At the LDA level, BSe in P6₃/mmc, no. 194 shows a volume of 13 Å³/atom.
According to LDA, 4Hc-TaSe₂ in P6₃mc, no. 186 (+0.5% (0001) biaxial strain) has a calculated band gap of 0.0 eV. Measurements on unstrained TaSe2 (P63/mmc) find a band gap of 0 eV (a metal, no gap).
At the PBEsol+U level, Lu₂CuN₃ in Immm, no. 71 shows a density of states within about 0.2 eV of the Fermi level of 0.449 states/eV per atom.
At the QSGW level, PbS3 in P21/m (at 1.5 GPa) (remark: doubtful) shows a calculated smallest direct gap of 0.709 eV and a median energy of the optical transitions of 2.685 eV.
According to PBEsol, Cs₂AuBi in Cmcm, no. 63 ((100) in-plane biaxial strain of +3%, no out-of-plane cell relaxation) has an electron effective mass of 0.21 m_e.
According to r2SCAN, Ga7P3AsSb3 in Imm2 (on the lattice of In7P3AsSb3) has a calculated band gap of 0.0 eV.
At the r2SCAN+D3(BJ) level, RbPaF₆ in Cmme, no. 67 (remark: doubtful) shows an electron effective mass of 7.12 m_e.
At the HSE06+D3(BJ) level, C₄H₄GaI₃N₂ in P-1, no. 2 ((010) in-plane biaxial strain of -3.6%, no out-of-plane cell relaxation) shows a calculated smallest direct gap of 3.242 eV.